Si6CSn4Ge (P1) | SevenNet-0 (machine-learned potential) | volume: 22.6 Å³ per atom
TaNb2Se3 (R32) | SevenNet-l3i5 (machine-learned potential) | volume: 18.6 Å³ per atom
Ca2Pd3 (Cmce) | PET-OMat-S (machine-learned potential) | volume: 21.7 Å³ per atom
Sn4Si9C (Cm) | r²SCAN | volume: 21.7 Å³ per atom
SrAg2S2 (I4/mmm) | PET-MAD-S 1.6+D3(BJ) (machine-learned potential) | volume: 21.1 Å³ per atom
YScO3 (Pnma) | r²SCAN | volume: 12.2 Å³ per atom
RuZnO4 (P2/c) | PBEsol | volume: 10.5 Å³ per atom
AgCuAu2Sn2 (Cmme) | PET-OMAD-S (machine-learned potential) | volume: 18.8 Å³ per atom
CsScS2 (P6_3/mmc) | PBEsol | volume: 24.8 Å³ per atom
Au3Bi5Sb (P31m) | PET-OMat-S (machine-learned potential) | volume: 27.2 Å³ per atom
MgZn2O3 (P-3m1) | PBEsol | volume: 9.6 Å³ per atom
Ti3W5O16 (P1) | r²SCAN | volume: 10.1 Å³ per atom
VSn2 (I4/mcm) | r²SCAN | volume: 20.1 Å³ per atom; vs measured: VSn2 (Fddd): volume 20.24 Å³/atom (diffraction)
Li2TlCl3 (Immm) | vdW-DF-C09 | volume: 22.2 Å³ per atom
CaYIr (F-43m) | PET-MAD-S 1.6+D3(BJ) (machine-learned potential) | volume: 25.5 Å³ per atom
NaLi2Sb (Fm-3m) | HSE06 | volume: 19.6 Å³ per atom
RhSnPb (Ima2) | r²SCAN | volume: 20.9 Å³ per atom
NbVNi6 (Pmm2) | PBEsol | volume: 11.3 Å³ per atom
BaCaZnNSb (P21/m) | HSE06 | volume: 25.3 Å³ per atom
La4Hf2TiO12 (R-3) | HSE06 | volume: 13.0 Å³ per atom
InPd2SbBi (C2/m) | PBEsol | volume: 22.2 Å³ per atom
BaSrScTiO6 (F-43m) | vdW-DF-cx | volume: 13.2 Å³ per atom
Pb2Cd2Sn4Te3S5 (Cm) | PET-OMat-S (machine-learned potential) | volume: 28.8 Å³ per atom
Cr8Ru5 (R-3m) | SevenNet-l3i5 (machine-learned potential) | volume: 13.0 Å³ per atom